Calculated properties

## ordered Mg0.25Zn0.75TiO3 (R3)
HSE06 results
calculated energy gap: 4.66 eV

## CdCs2GeTe4 (Fddd)
HSE06 results
calculated energy gap: 1.59 eV

## Rb8Ge4Sb4O3S13I4 (P1)
HSE06 results
calculated energy gap: 3.11 eV

## Na2YScSeS3 (R3m)
HSE06 results
calculated energy gap: 2.54 eV

## sodium hydride (Fm-3m)
HSE06 results
calculated energy gap: 4.87 eV

## Ti3La4O12 (R-3)
HSE06 results
calculated energy gap: 4.57 eV
measured: band gap = 3.9 eV (powder, diffuse reflectance)

## spinel cadmium orthosilicate
HSE06 results
calculated energy gap: 2.88 eV

## spinel cadmium aluminum oxide
GW (G0W0 from r2SCAN) results
calculated energy gap: 5.44 eV

## MnGa2SnN4 (I-42m)
HSE06 results
calculated energy gap: 1.26 eV

## Be4MgTe4S (P3m1)
r2SCAN+rVV10 results
calculated energy gap: 2.58 eV

## Pd2BeS3 (C2/m)
HSE06 results
calculated energy gap: 1.58 eV

## 6H-gallium mononitride
HSE06 results
calculated energy gap: 3.06 eV
measured: GaN (wurtzite, P63mc): band gap = 3.42 eV

## CsRbHfO3 (P21/m)
DD-r2SCANH with spin-orbit coupling results
calculated energy gap: 6.91 eV

## Fe4Ni5 (I4/mmm)
r2SCAN results
calculated energy gap: 0.00 eV

## In3TlCd7Rb3Sb13 (R3m)
HSE06 results
calculated energy gap: 0.97 eV

## Ti2GaLiO6 (P-31m)
r2SCAN results
calculated energy gap: 2.61 eV